Calculated properties

| Crystal | Space group | Case | measured | Theory | Cell volume per atom [Å³ per atom] |
|---|---|---|---|---|---|
| HfMoN4Nb2 | No. 8 | uniaxial strain ε = -1.5% along [001] | - | PET-MAD-S 1.6 (machine-learned potential) | 11 |
| Au3IKN | No. 156 | - | - | DFT (PBEsol) | 27 |
| ordered Sn0.25Ge0.75 | No. 164 | - | - | DFT-LDA | 25 |
| GeHfSi2Te8 | No. 156 | - | - | DFT (PBE) | 67 |
| C7Si6Sn | No. 160 | -2% (0001) biaxial strain | - | PET-OMat-S (machine-learned potential) | 11 |
| Fe2Ni5 | No. 12 | +4.5% (001) biaxial strain | - | SevenNet-l3i5 (machine-learned potential) | 11 |
| CsPbBr3 | Pnma | - | volume = 39.66 Å³/atom (293 K, diffraction) | PET-OMAD-S+D3(BJ) (machine-learned potential) | 34 |
| NiPdSi | No. 216 | - | - | SevenNet-l3i5 (machine-learned potential) | 14 |
| titanium arsenide (TiAs) | No. 194 | initial space group P63/mmc | - | DFT (PBE) | 17 |
| palladium dioxide (PdO2) | No. 141 | uniaxial strain ε = -0.5% along [001] | - | DFT (PBE) | 13 |
| ordered ZnS0.5Se0.25Te0.25 | No. 156 | uniaxial strain ε = +4.5% along [0001] | - | DFT (PBEsol) | 23 |
| Pb2CoZnS4 | P4/mmm | - | - | DFT (PBEsol) | 24 |
| octalithium plumbate (Li8PbO6) | No. 148 | - | volume = 9.24 Å³/atom (diffraction) | PET-OMat-S (machine-learned potential) | 10 |
| gamma-CuBr | F-43m | - | volume = 23.03 Å³/atom (diffraction) | SevenNet-0 (machine-learned potential) | 23 |
| Al2NbRu4Ti | No. 123 | - | - | r2SCAN meta-GGA | 14 |
| WCrO6 | P4/mmm | - | - | DFT (PBEsol) | 13 |
| β-MgPd3 | Pm-3m | - | - | SCAN | 15 |
| antimony (Sb) | No. 221 | - | volume = 31.55 Å³/atom (diffraction) | DFT-LDA | 29 |
| KO6ScTi2 | No. 123 | - | - | DFT (PBE) | 12 |
| AsGa3P2 | No. 119 | - | - | SevenNet-l3i5 (machine-learned potential) | 22 |
| B3 magnesium oxide | - | - | MgO (Fm-3m): volume = 9.35 Å³/atom (300 K, diffraction) | DFT-LDA | 12 |
| Li4NbO4 | No. 87 | +3% (001) biaxial strain | - | DFT (PBEsol) | 11 |
| Mo2W | No. 12 | -2% (001) biaxial strain | - | EAM (force field) | 15 |
| In6AlSb7 | Cm | - | - | DFT (PBE) | 36 |